Computed values

Formula; Space group; System; Method; Remark; Result; expt.
Cs2CuInBr6; I4/mmm, #139; biaxially strained by -0.75% in the (110) plane; PBE; -; volume 34.6 Å³/atom; -
RbN2; I4/mmm, #139; biaxially strained by +0.75% in the (100) plane; PBEsol; without LO-TO splitting; top optical phonon 1961 cm-1; -
iron (Fe); Fm-3m, #225; -; PET-OMat-S (machine-learned potential); -; "shear modulus (Hill average) 99.85 GPa; Young's modulus (Hill average) 229.1 GPa; elastic constant C11 168.2 GPa; elastic constant C12 78.33 GPa; elastic constant C44 169.0 GPa; Poisson's ratio (Hill average) 0.147"; "Fe (Im-3m): Young's modulus 207 GPa (annealed), Poisson's ratio 0.279 (polycrystal); Fe (α, bcc, Im-3m): shear modulus 84 GPa"
B11 TiAg; P4/nmm, #129; uniaxially strained by +1.5% along [100]; PET-MAD-S 1.6 (machine-learned potential); without LO-TO splitting; top optical phonon 308 cm-1; -
Y4Sb2Se3; P-43m, #215; -; PBE; -; volume 36.6 Å³/atom; -
β-quartz silicon dioxide; -; uniaxially strained by +3% along [0001]; non-SCC DFTB (tight binding); -; volume 13.1 Å³/atom; unstrained SiO2 (P6222): volume 13.23 Å³/atom (diffraction)
ordered Sn0.5Ge0.5C; Cm, #8; (001) in-plane biaxial strain of +1%, no out-of-plane cell relaxation; PBEsol; -; "hole mass (harmonic mean over directions) 0.367 m_e; energy relative to the unstrained cell 3.280 meV/atom; mean in-plane stress, positive in tension 4.033 GPa"; -
Ba2FeMoSe6; I4/m, #87; under an applied pressure of 4.5 GPa; LDA; doubtful; "density of states within about 0.2 eV of the Fermi level 0.617 states/eV per atom; spin polarisation near the Fermi level -57.57 %; largest spin moment on one atom 2.216 μB"; -
BaPbHf2O6; Pmm2, #25; -; PBEsol; -; energy of formation -3.07 eV/atom; -
rock-salt TiN; Fm-3m; +1.5% biaxial strain in the (001) plane; GFN1-xTB (tight binding); -; "energy relative to the unstrained cell 5.591 meV/atom; mean in-plane stress, positive in tension 5.313 GPa"; -
BaSr2Nb3O9; P4/mmm, #123; biaxially strained by +0.8% in the (110) plane; PBE; -; volume 13.8 Å³/atom; -
TiGeO4; P-4m2; -; PBE; -; energy of formation -2.13 eV/atom; -
tantala (Ta2O5); Pmmn, #59; biaxially strained by +1% in the (100) plane; PBEsol; -; "longest distance from Ta to its first shell of neighbours 2.216 Å; strain normal to the (100) plane -0.789 %"; -
hcp lithium metal; P63/mmc, #194; uniaxially strained by +1% along [11-20]; PBE; -; "lattice constant c 5.061 Å; density 0.572 g/cm³; mean distance to the nearest neighbour 3.018 Å; shortest distance from Li to its first shell of neighbours 3.018 Å; longest distance from Li to its first shell of neighbours 3.095 Å; mean transverse strain -0.518 %"; "unstrained Li (P63/mmc): a = 3.111, c = 5.093 Å (78 K, diffraction); unstrained Li (hcp, P63/mmc): density 0.544 g/cm³ (78 K, X-ray diffraction)"
Bi3Te2Se; P-3m1, #164; using the Bi3Te2S cell parameters; HSE06; doubtful: the step to a band edge, which was taken from another method's bands, may not hold here; calculated band gap 0.00 eV; -
ordered CdS0.5Se0.5; R-3m, #166; -; PBE; -; lowest optical phonon at the zone centre (negative if imaginary) -77.66 cm⁻¹; -
CeNi4Al; Cmmm, #65; -; optB86b-vdW; doubtful: it includes the strain energy of another functional's geometry; energy of formation -0.49 eV/atom; -
KLaSnNbO6; F-43m, #216; under an applied pressure of 2.5 GPa; PBEsol; -; volume 13.0 Å³/atom; -
WMo4As4P; Cm, #8; (001) in-plane biaxial strain of +2.4%, no out-of-plane cell relaxation; PBE; -; density of states within about 0.2 eV of the Fermi level 0.478 states/eV per atom; -
YGa2AlN4; Pm, #6; -; PET-MAD-S 1.6 (machine-learned potential); -; energy of formation -1.05 eV/atom; -
La2RuGaO6; I4/m, #87; -; MACE-MPA-0 (machine-learned potential); -; energy of formation -2.51 eV/atom; -
10H-ZnS; P63mc; +1.6% biaxial strain in the (10-10) plane; Stillinger-Weber (force field); -; volume 20.0 Å³/atom; unstrained ZnS (10-layer polytype, P63mc): volume 19.76 Å³/atom (diffraction)
Ca2BiTaO6; I4/m, #87; under an applied pressure of 4 GPa; optB88-vdW; -; mean electron mass 0.62 m_e; -
GeSnO3; Pm-3m, #221; -; rSCAN; -; lowest optical phonon at the zone centre (negative if imaginary) -248.9 cm⁻¹; -
ordered Ba0.8Ca0.2O; I4/mmm, #139; -; SevenNet-0 (machine-learned potential); without LO-TO splitting; top optical phonon 432 cm-1; -
MoVS4; P-3m1, #164; uniaxially strained by -0.5% along [1-100]; PBE; -; net moment 0.11 μB/atom; -
monoclinic InSe; C2/m; +3.6% biaxial strain in the (001) plane; r2SCAN+rVV10; -; "energy relative to the unstrained cell 14.06 meV/atom; mean in-plane stress, positive in tension 2.438 GPa"; -
B1 calcium sulphide; -; under an applied pressure of 0.5 GPa; PW91; -; mean electron mass 0.43 m_e; -
Ba2SrZr3O9; P4/mmm, #123; -; vdW-DF-cx; doubtful: it includes the strain energy of another functional's geometry; energy of formation -3.61 eV/atom; -
cobalt aluminum oxide spinel; -; (001) in-plane biaxial strain of +3.6%, no out-of-plane cell relaxation; PBEsol; -; "largest spin moment on one atom 2.363 μB; energy relative to the unstrained cell 31.72 meV/atom; mean in-plane stress, positive in tension 13.86 GPa"; unstrained CoAl2O4 (spinel, Fd-3m): ordered moment 1.9 μB (for Co, collinear, along [001])
BaCo2AsPO8; R3, #146; (0001) in-plane biaxial strain of -3%, no out-of-plane cell relaxation; PBE; doubtful; "density of states within about 0.4 eV of the Fermi level 0.294 states/eV per atom; spin polarisation near the Fermi level -99.12 %; energy relative to the unstrained cell 17.96 meV/atom"; -
Ga3Al3As5Sb; Cm, #8; biaxially strained by +2% in the (001) plane; HSE06@PBE; -; calculated smallest direct gap 1.087 eV; -